Computed values

At the PBEsol level, a freestanding sheet of PbS (remark: without LO-TO splitting) shows a highest zone-center phonon of 269 cm⁻¹.
According to PBEsol, NaCuSe (P4/nmm) (+2.4% uniaxial strain along [110], other dimensions held) (remark: without LO-TO splitting) has a highest zone-center phonon of 190 cm⁻¹.
According to WC, MgS (P6_3mc, hexagonal) (remark: without LO-TO splitting) has a highest zone-center phonon of 396 cm⁻¹. As measured, MgS (Fm-3m) has a highest zone-centre phonon of 240 cm⁻¹ (infrared spectroscopy).
According to PET-OMat-S (machine-learned potential), CdMg2Se3 (P-3m1) (remark: without LO-TO splitting) has a highest zone-center phonon of 301 cm⁻¹.